Calculated properties

Crystal & Space group & Case & measured & Functional & Remark & Result \\
\hline
Hf2N6Nb3Ta & R32 & - & - & GGA-PBEsol & - & energy of formation -1.46 eV/atom \\
Pt3Mg & Pm-3m & - & Pt3Mg (P4/mmm): volume 14.00 Å³/atom (diffraction) & HISS+SOC & - & volume 14.8 Å³/atom \\
InPd7 & Fm-3m & - & - & revTPSS & doubtful & density of states within about 0.2 eV of the Fermi level 1.349 states/eV per atom \\
monoclinic zirconium molybdate & C2/c & - & - & r²SCAN & - & shortest distance from Zr to its first shell of neighbours 2.128 Å; longest distance from Zr to its first shell of neighbours 2.311 Å \\
Ag2MgS4Si & I-42m & - & - & r²SCAN+D3(BJ) & - & hole mass (harmonic mean over directions) 1.148 m_e \\
C2CoN2S2 & C2/m & - & ordered moment 3.02 μB (for Co, at 1.5 K, by neutron diffraction, on a powder) & optB88-vdW+U & - & largest spin moment on one atom 2.543 μB \\
α-AuTi & - & - & - & r²SCAN+SOC & - & density of states within about 0.2 eV of the Fermi level 0.509 states/eV per atom; mean Fermi velocity 4.313 10⁵ m/s \\
HfW4Zr & F-43m & - & - & HSE06 & - & calculated band gap 0.00 eV \\
Ag2As2LaSr & P-3m1 & - & - & HSE06 & without LO-TO splitting & top optical phonon 190 cm-1 \\
Cu3Au-type Ni3Pt & - & (110)-plane biaxial strain: +1% & - & PET-OMat-S (machine-learned potential) & - & lowest optical phonon at the zone centre (negative if imaginary) 146.7 cm⁻¹ \\
zinc-blende GeSi & F-43m & P = 1.5 GPa & - & WC & - & volume 21.1 Å³/atom \\
Co4FeMn3 & Im-3m & - & - & PBEsol+SOC & doubtful: it includes the strain energy of another functional's geometry & energy of mixing from CoFe and CoMn in the Pm-3m structure -0.595 meV/atom \\
CuIrZr4 & Cmmm & - & - & GGA-PBEsol & - & bulk modulus 143 GPa \\
AgAs4BaLi3Sr3 & Cm & - & - & HSE06 & - & calculated band gap 1.40 eV \\
Ti3ZnC & Pm-3m & - & - & GGA-PBEsol & - & volume 14.0 Å³/atom \\
HfO8Zr3 & I-42m & - & - & HSE06 & doubtful: it includes the strain energy of another functional's geometry & energy of mixing from HfO2 and ZrO2 in the P42/nmc structure 0.661 meV/atom \\
PtSSe & R-3m & sheared by +3.6% between the [1-100] and [0001] axes & - & MN12-L & - & calculated band gap 0.51 eV \\
B2Co3Sc & P6/mmm & - & - & PBEsol+DMFT & - & largest lasting moment of a d shell in the paramagnet 0.123 μB; largest instantaneous moment of a d shell 1.409 μB; mass enhancement of the quasiparticles 1.298 \\
CsYTe2 & R3m & - & - & r²SCAN & - & density 4.957 g/cm³; mean distance to the nearest neighbour 3.289 Å; lattice constant a 4.529 Å; lattice constant c 26.99 Å; mean distance from the Y site to its 6 nearest neighbours 3.121 Å \\
Zr2InMg & P4/mmm & on the lattice of Zr2InAl & - & GGA-PBEsol & doubtful & resistivity times mean free path, ρλ (along c) 23.04 10⁻¹⁶ Ω m² \\
Nb3WAl2 & P4/mmm & - & - & r²SCAN & - & volume 16.8 Å³/atom \\
MgScPtAu & F-43m & on the lattice of MgScPtCu & - & M06-SX & - & calculated band gap 0.00 eV \\
Au3RbS2 & P-3m1 & - & - & GGA-PBEsol & - & calculated smallest direct gap 1.828 eV \\
NiRh5 & P4/mmm & ε_[001] = +1%, uniaxial & - & r²SCAN-L & - & density of states within about 0.2 eV of the Fermi level 1.525 states/eV per atom; energy relative to the unstrained cell 0.937 meV/atom; uniaxial stress, positive in tension 2.292 GPa \\
Ni2Si3 & P63/mmc & - & - & OFR2 & - & volume 12.8 Å³/atom \\
Pt3W & P4/mmm & - & - & GGA-PBEsol & - & energy of formation -0.25 eV/atom \\
BaGe2SrZn2 & P-3m1 & - & - & HSE06 & - & calculated band gap 0.00 eV \\
Al5Zn & P-1 & - & - & GGA-PBEsol & - & volume 15.9 Å³/atom \\
Al2LiNaO4 & R-3m & SL with (m, n) = (1, 1) & - & r²SCAN+D4 & - & volume 8.6 Å³/atom \\
AuP3Si2 & Imm2 & - & - & GGA-PBEsol & without LO-TO splitting & top optical phonon 516 cm-1 \\
oxygen (O) & P42/mnm & P = 1.5 GPa & - & LDA & - & largest spin moment on one atom 0.565 μB \\
Ca2Pd2Zn & Immm & - & - & GGA-PBEsol & - & density of states within about 0.2 eV of the Fermi level 0.390 states/eV per atom; shear modulus (Hill average) 29.60 GPa; Young's modulus (Hill average) 77.91 GPa; Drude plasma energy (mean over directions) 5.101 eV; resistivity times mean free path, ρλ (mean over directions) 13.66 10⁻¹⁶ Ω m²; Poisson's ratio (Hill average) 0.316 \\